At the PET-MAD-S 1.6 (machine-learned potential) level, triclinic Ag2CdGeS2TeSe (space group P1) shows an atomic volume of 25.7 Å³/atom.

At the r²SCAN+rVV10 level, CoNi3 (space group R-3m) (+2.4% biaxial strain in the (0001) plane) shows an atomic volume of 10.8 Å³/atom.

At the PET-OMat-S (machine-learned potential) level, tetragonal NiCu2Al (space group P4/mmm) shows an atomic volume of 11.9 Å³/atom.

According to MACE-MPA-0 (machine-learned potential), rhombohedral YScO2 (space group R-3m) has an atomic volume of 17.3 Å³/atom.

According to hybrid DFT (HSE06), rhombohedral B4PNSb2 (space group R3m) has an atomic volume of 13.4 Å³/atom.

According to r²SCAN+D3(BJ), trigonal Sc3In2GaN6 (space group P3m1) has an atomic volume of 14.1 Å³/atom.

At the hybrid DFT (HSE06) level, tetragonal LiCu2Ni (space group P4/mmm) shows an atomic volume of 11.5 Å³/atom.

According to PBEsol+D3(BJ), BaCaS2 (space group R-3m) has an atomic volume of 25.8 Å³/atom.

According to hybrid DFT (HSE06), hexagonal dipotassium disulfide (KS) (space group P-6m2) has an atomic volume of 31.2 Å³/atom.

According to DFT (LDA), open-framework elemental silicon (Si24) (uniaxial strain ε = -0.8% along [010]) has an atomic volume of 21.1 Å³/atom. When unstrained Si (Fd-3m) is measured, the volume is 20.02 Å³/atom (298 K, diffraction).

At the PET-OMat-S (machine-learned potential) level, TiTaCo2Si2 (space group Amm2) (-1.2% biaxial strain in the (010) plane) shows an atomic volume of 13.2 Å³/atom.

At the TM level, hexagonal Hf4AlB2Te (space group P-6m2) shows an atomic volume of 17.8 Å³/atom.